Formula; Space group; Case; Functional; Remark; Result; measured
(112̄3)-oriented rhombohedral TaLiTeO₆ surface; R3, no. 146; -; r2SCAN+rVV10; may be polar; specific surface energy 1.64 J/m2; -
tetragonal lanthanum zinc germanide (LaZn₃Ge); I4mm, no. 107; (112) surface plane; r²SCAN; on the Ge side of (112), N next to La, H to Ge; EFS(NH₃ dissociation, adjacent fragments, r²SCAN) -0.07 eV; -
orthorhombic Zr₈Cr₈CuAg₇S₃₂; Fmm2, no. 42; -; r²SCAN; -; "G-modulus 28 GPa; Young's modulus 74 GPa"; -
tetragonal zirconium tungsten oxide (ZrWO₄); I4₁/amd, no. 141; -; r2SCAN+rVV10; -; net magnetization 0.00 μB per atom; -
monoclinic MgSr₂TeO₆; C2/m, no. 12; -; HSE06+D3; -; theoretical band gap 5.02 eV; -
tetragonal Mn-Fe-Al compound MnFeAl; P4/nmm, no. 129; j: 1.0, double counting: fixed, kelvin: 600; r2SCAN+DMFT at 600 K with J = 1 eV and a fixed double counting; -; minimum of the magnetic-ion character at the VBM and at the CBM (DMFT, 0 if gapless or if the gap is set by a wide band) 0.00 %; -
(321)-oriented tetragonal W-Mo compound WMo₈ surface; I4/mmm, no. 139; -; r²SCAN; -; specific surface energy 3.31 J/m2; -
In2TeSe4; I4/m; -; r2SCAN+rVV10; -; "Eb (hydrogenic donor) 11.1 meV; hydrogenic donor radius 36.9 Å; static dielectric constant for point-charge screening 17.6"; -
(010)-oriented orthorhombic GaZn₂O₂N surface; Cmc2₁, no. 36; -; r²SCAN; -; specific surface energy 1.29 J/m2; -
BaZr(BO3)2; R-3c; -; r²SCAN; -; "G-modulus 36 GPa; Young's modulus 96 GPa"; -
cubic Pr-Ag-In compound PrAg₂In; Fm3̄m, no. 225; -; r²SCAN; -; ΔEf -0.41 eV per atom; -
tetragonal magnesium mercury cadmium telluride (MgHgCd₂Te₄); I4̄2m, no. 121; -; r2SCAN+rVV10; -; "mass density 5.81 g/cm³; E_hull (compound itself excluded from the hull) 7 meV per atom; E_coh 2.45 eV per atom"; -
tetragonal calcium rhodium phosphide (CaRh₄P₃); P4/mmm, no. 123; -; r²SCAN; -; net magnetization 0.00 μB per atom; -
orthorhombic Hf-Zn-Ga compound Hf₃Zn₄Ga₄; Immm, no. 71; -; r²SCAN; -; "mass density 9.94 g/cm³; E_hull (compound itself excluded from the hull) 114 meV per atom; E_coh 3.64 eV per atom; density of states at the Fermi level 0.38 per eV per atom"; -
tetragonal potassium sodium gallium oxide (KNaGa₂O₄); I4̄, no. 82; -; r²SCAN; -; ΔEf -2.02 eV per atom; -
CaFeO3; Pnma; (010) surface, sites: 1; RPA, on RPBE's structures; -; adsorption energy ΔE_ads of H at the random-phase approximation (RPA) level -1.77 eV; -
tetragonal TaSiAs; P4/nmm, no. 129; -; r²SCAN; -; atomic volume 16.1 Å³/atom; volume 16.03 Å³/atom (diffraction)
nadorite (PbSbO₂Cl); -; -; r2SCAN+rVV10; -; atomic volume 18.6 Å³/atom; volume 18.69 Å³/atom (diffraction)
tetragonal ZnCuAgGeTe₄; I4̄, no. 82; -; r²SCAN; -; "G-modulus 20 GPa; Young's modulus 54 GPa"; -
(101̄2)-oriented hexagonal Sr-La-In compound SrLaIn surface; P6₃/mmc, no. 194; -; r²SCAN; -; work function φ 2.91 eV; -
LaTeCl; Pnma; -; r2SCAN+rVV10; -; "elongation of the equilibrium crystal shape 1; flatness of the crystal's equilibrium form 1.07; largest {hkl} Wulff area fraction 24 %; weighted surface energy of the Wulff shape 0.65 J/m2; ΔEf (5 nm particle) -2.223 eV per atom; sphericity of the Wulff shape 0.949"; -
triclinic nickel palladium silicide (Ni₇PdSi₈); P1̄, no. 2; pH: 7; a Pourbaix diagram (r2SCAN, with tabulated energies of ions and oxides); -; "ΔG_pbx (pH 7, 0 V) 1.58 eV per atom; fraction of non-O, non-H atoms dissolved or released as gas at pH 7 and 0 V 50 %; V(O-containing solid products)/V(parent) at pH 7, E = 0 V 0.0"; -
tetragonal lead tin molybdenum telluride (Pb₄Sn₁₁MoTe₁₆); I4/mmm, no. 139; -; r2SCAN+rVV10; the magnetic order is undecided; net magnetization 0.12 μB per atom; -
orthorhombic cadmium zinc selenide (Cd₂ZnSe₃); Imm2, no. 44; -; derived from a search for surface states (r2SCAN+rVV10); may differ on a face or cut of like energy; fraction of the bulk semilocal band gap retained at the surface 93 %; -
TbMo2Al4; I4/mmm; -; r²SCAN; 4f moments left out; net magnetization 0.00 μB per atom; -
cubic silver sulfide (AgS₂); Pa3̄, no. 205; -; HSE06; -; "mass density 4.77 g/cm³; E_hull (compound itself excluded from the hull) 110 meV per atom"; -
monoclinic scandium antimonide (ScSb₅); P2₁/m, no. 11; -; r²SCAN; -; atomic volume 29.3 Å³/atom; -
orthorhombic barium strontium oxide (Ba₃Sr₄O₇); Immm, no. 71; -; DD-RSH-CAM with spin-orbit coupling; -; theoretical DD-RSH-CAM direct–fundamental gap difference Eg,dir − Eg 0.02 eV; -
tetragonal cadmium nickel oxide (CdNi₂O₄); I4₁/amd, no. 141; -; r2SCAN+U+rVV10; -; compression modulus 159 GPa; -
monoclinic tin tungsten oxide (Sn₃WO₆); C2/c, no. 15; -; r2SCAN+U; -; compression modulus 29 GPa; -
rhombohedral La₄Sb₃S; R3̄m, no. 166; -; r²SCAN; -; ΔEf -1.73 eV per atom; -
(101)-oriented orthorhombic In-Sn-Bi compound InSn₂Bi surface; Pmmn, no. 59; -; r2SCAN+rVV10; -; specific surface energy 0.54 J/m2; -